Calculated properties

thallium mercury tin telluride (Tl₂HgSnTe₄) in I-42m, tetragonal | r²SCAN+rVV10 | cell volume per atom: 33 Å3/atom; vs observed: volume 31.54 Å³/atom (175 K, diffraction)
strontium thallium nitride (Sr₃TlN) in Pm-3m, cubic | r²SCAN | maximum atomic magnetic moment μ_max: 0.50 μB | magnetization: 0.00 T | magnitude of the spin polarization at the Fermi level: 0.0 % | energy gain of the FM state over the most stable alternative spin configuration: -22 meV per magnetic atom
zirconium bismuth nitride (Zr₂BiN) in P6₃/mmc, hexagonal | r²SCAN+rVV10 | total magnetic moment per atom: 0.0 Bohr magnetons per atom
intermetallic Y₂PdPt in Fm-3m, cubic | r²SCAN | total magnetic moment per atom: 0.0 Bohr magnetons per atom
strontium bismuth oxide (SrBi₂O₄) in C2/m, monoclinic | PBEsol | formation energy per atom: -1.8 eV per atom
calcium indium nitride (Ca₂InN) in Cmcm, orthorhombic, wavelength: 633, thickness: 10 | r²SCAN+rVV10, from the optical spectrum | free-carrier plasma frequency ωp: 2.84 eV
fluorite-type CoF₂ | HSE06 | maximum atomic magnetic moment μ_max: 2.72 μB | magnetization: 0.00 T | energy gain of the FM state over the most stable alternative spin configuration: -10 meV per magnetic atom; vs observed: CoF2 (rutile, P42/mnm): ordered moment 2.57 μB (powder, for Co, neutron diffraction)
RbSb(BF₄)F₃ in P2₁, monoclinic | HSE06 | computed direct gap Eg^dir: 7.07 eV
gamma-CuI in F-43m, cubic | r²SCAN | cell volume per atom: 27 Å3/atom; vs observed: volume 29.08 Å³/atom (diffraction)
cesium thallium bismuth sulfide (CsTlBi₂S₄) in P2/m, monoclinic | r²SCAN+rVV10 | density: 6.43 g/cm³ | energy relative to the most stable decomposition products: 12 meV/atom | cohesive energy (E_coh): 3.27 eV per atom
intermetallic Ca₂Pt₂Be in Immm, orthorhombic | r²SCAN | plasma energy ħω_p (r2SCAN): 5.26 eV | 300 K resistivity of 8-nm-wide square nanowires calculated with the r²SCAN functional: 13.7 uOhm cm | Ziman resistivity ρe-ph at T = 77 K (r²SCAN): 1.59 uOhm cm | temperature coefficient of the phonon-limited resistivity at 300 K in r2SCAN: 0.38 % per K | Drude scattering time τ at 300 K: 17.1 fs | resistivity anisotropy ρ_max/ρ_min (r2SCAN): 2.51
CuGaSi₂As₄ in I-42m, tetragonal | HSE06 | total magnetic moment per atom: 0.0 Bohr magnetons per atom
KBiTeS in R3m, rhombohedral | DD-RSH-CAM with spin-orbit coupling | offset of the lowest direct gap above the band gap calculated with DD-RSH-CAM: 0.00 eV
rubidium yttrium sulfide (RbY₃S₄) in R-3m, rhombohedral | r²SCAN | electron-phonon resistivity at 300 K: 80 uOhm cm
strontium lanthanum mercury arsenide (SrLaHg₂As₃) in P2₁/m, monoclinic | r²SCAN+rVV10 | total magnetic moment per atom: 0.0 Bohr magnetons per atom
ZrNbSi in I4/mmm | r²SCAN | computed band gap: 0.0 eV
ZnIn2P2O7 in P-421m | r²SCAN | cell volume per atom: 18 Å3/atom
cotunnite-type PbBr2 in Pnma | rev-vdW-DF2 | cell volume per atom: 31 Å3/atom; vs observed: volume 30.34 Å³/atom (diffraction)
LiHf3N4 in R-3m | r²SCAN | formation energy per atom: -1.7 eV per atom
cubic Pb₂MgTeO₆ | r²SCAN | hole effective mass in the heaviest direction: 1.09 m_e | energy separation between the highest and second-highest valence bands at the VBM k-point: 0.05 eV | minimum CB to CB+1 separation ΔE_min around the CBM: 3.59 eV | smallest energy separation to the next band among states near the valence band maximum: 0.00 eV | energy of the lowest opposite-spin conduction state above the conduction band minimum: 0.00 eV | abs(Ev↑ − Ev↓): 0.00 eV
ordered Sr₀.₅Ca₀.₅S₂ in I422, tetragonal | a calculation of effective masses (r²SCAN on HSE06+D3's structure, without spin-orbit coupling) | r²SCAN mean hole effective mass mh*: 0.49 m_e | conduction-band density of states effective mass: 2.37 m_e | minimum directional electron effective mass: 0.46 m_e | largest principal value of the conduction-band effective mass tensor: 2.06 m_e | energy of the next band above the CBM at the same k-point, relative to the CBM: 0.61 eV | density of states effective mass of holes mdh: 0.61 m_e
cerium zirconium nitride (CeZr₂N₄) in R-3m, rhombohedral | r²SCAN | total magnetic moment per atom: 0.0 Bohr magnetons per atom
Cd₂WO₄F₂ in Fmm2, orthorhombic | r²SCAN+rVV10 | formation energy per atom: -2.1 eV per atom
SrMn2Sb2 in P-3m1 | r²SCAN+rVV10 | effective mass of electrons: 0.78 m_e